| Formula | Symmetry | System | Method | Remark | Result | measured |
|---|---|---|---|---|---|---|
| Ge2Bi2SeSTe3 | Cm | at 4 GPa | PBEsol | doubtful: the gap is so narrow that the bands may be crossed or inverted | computed band gap 0.1 eV | - |
| MnNi4 | I4/mmm | - | LAK | - | DOS near EF (about ±0.2 eV) 0.752 states/eV per atom; spin polarization ratio near the Fermi energy -63.57 %; highest spin moment of any atom 3.684 μB | Ni0.8Mn0.2 (alloy): ordered moment 0.98 μB (for Mn, 96 K, in 20 kOe field, neutron diffuse scattering) |
| AuTe2I | Pmma | -2.4% biaxial strain in the (001) plane | r²SCAN | - | lattice parameter along the a axis 12.67 Å; b lattice parameter 3.996 Å; unit cell dimension c 4.926 Å; theoretical density 7.708 g/cm3; mean nearest-neighbour (NN) spacing 2.864 Å; minimum first-shell distance around I 3.358 Å | AuTe2I (Pmma): a = 12.579, b = 4.056, c = 4.741 Å (diffraction, on the paper's own axes) |
| ZrPtSe3Te | - | atomically thin sheet, +2% biaxial strain in its plane | PBE | doubtful | ionization potential 4.5 eV | - |